Computed values

Q: What does r2SCAN+D3(BJ) give for InB3Sb2As2 in R3m?
A: The cell volume per atom is 19.1 Å³ per atom.

Q: What does r2SCAN give for Li2O in P42/mnm (-1.2% biaxial strain in the (110) plane)?
A: The cell volume per atom is 9.1 Å³ per atom.
When unstrained Li2O (Fm-3m) is measured, the volume is 8.18 Å³/atom (diffraction).

Q: What does r2SCAN+SOC give for Y2Sc2Ge2N in I4/mmm?
A: The cell volume per atom is 20.0 Å³ per atom.

Q: What does r2SCAN give for CdHg2Be2O5 in R3m?
A: The cell volume per atom is 12.1 Å³ per atom.

Task: estimate the r2SCAN result for Ca2AlN4 in I4/mmm.
Answer: cell volume per atom 12.5 Å³ per atom

Task: estimate the rVV10 result for ZrWSe4 in P2/m.
Answer: cell volume per atom 23.2 Å³ per atom

Q: What does OFR2 give for KSrTi2O6 in P4/mmm?
A: The cell volume per atom is 11.9 Å³ per atom.

Q: What does r2SCAN give for copper zinc germanium selenide in I-4?
A: The cell volume per atom is 21.8 Å³ per atom.
In experiments on Cu2ZnGeSe4 (I-42m), the volume is 21.73 Å³/atom (diffraction).

Q: What does r2SCAN give for CuIn in P63/mmc (-3% uniaxial strain along [1-100])?
A: The cell volume per atom is 18.5 Å³ per atom.

Q: What does PBEsol give for TiAgAl in P63/mmc?
A: The cell volume per atom is 16.2 Å³ per atom.

Task: estimate the r2SCAN result for iron(III) selenide in R-3c.
Answer: cell volume per atom 16.2 Å³ per atom

Task: estimate the r2SCAN result for SrPdAs in Cmcm.
Answer: cell volume per atom 23.7 Å³ per atom